Experimentally, Sc2Sb (P4/nmm) has a volume of 23.09 Å³/atom (293 K, diffraction). According to GGA-PBEsol, tetragonal Sc2Sb [P4/nmm] has an average volume per atom of 22.4 Å3/atom.

According to PET-OMat-S (machine-learned potential), rhombohedral Ag3AuTe2 [R32] has an enthalpy of formation of -0.06 eV atom⁻¹.

According to HSE, rhombohedral Mo2Ru4CuAl [R-3m] has an average volume per atom of 13.7 Å3/atom.

At the r²SCAN level, orthorhombic Nb2RuCu [Cmmm] shows an enthalpy of formation of -0.08 eV atom⁻¹.

At the HSE level, trigonal Pd3Cu2Ag [P-3m1] shows a D(E) averaged from about 0.4 eV below to about 0.4 eV above EF of 0.333 states/eV per atom, a GH of 39.67 GPa, a VRH-averaged elastic modulus E of 108.6 GPa, a maximum zone-centre phonon frequency ω_max of the modelled cell of 220.8 1/cm, an excess enthalpy over a mechanical mixture of Pm-3m PdCu and Pm-3m PdAg of 32.99 meV per atom and a Poisson's ratio (Hill) of 0.369.

According to PBEsol+SOC, tetragonal Mn5Pd [P4/mmm] (remark: doubtful) has a magnetic moment per atom of 0.46 μB/atom.

According to DFT-LDA, tetragonal Ti2NiSi2 [P4/mbm] has a D(E) averaged from about 0.2 eV below to about 0.2 eV above EF of 0.589 states/eV per atom.

According to optB88-vdW+U, YHfNO2 [I212121] has an average volume per atom of 13.1 Å3/atom.

At the rev-vdW-DF2 level, tetragonal RbCsCaH4 [I4mm] shows a directionally averaged hole effective mass (harmonic mean) of 1.116 m₀.

At the r²SCAN level, cubic TiTa2Ru [F-43m] (at p = 9 GPa) shows a lowest optical phonon frequency at Γ (imaginary shown as negative) of 177.6 1/cm.

According to HLE16, orthorhombic Mg2CdZnS4 [Amm2] has a calculated lowest direct band-gap energy E_dir of 3.691 eV.

At the DFT-LDA level, orthorhombic CdMgSTe [Pmm2] (biaxially strained by -1.5% in the (100) plane) shows a strain energy per atom of 3.082 meV per atom and a direction-averaged in-plane stress σip (positive for tension) of -1.131 GPa.

According to OFR2, NbWPd2 [Pmmm] (remark: doubtful) has an average electron speed at the Fermi level of 4.081 10⁵ m/s.

At the r²SCAN level, tetragonal Pb3ZrTi2O9 [P4mm] shows a me* of 0.92 m₀.

At the BLYP level, orthorhombic PtBiTe [Pmn2_1] (lattice fixed to that of PtSbTe) shows a D(E) averaged from about 0.2 eV below to about 0.2 eV above EF of 0.533 states/eV per atom.

According to DFT-LDA, orthorhombic FeAl2 [Fddd] has an average volume per atom of 12.2 Å3/atom.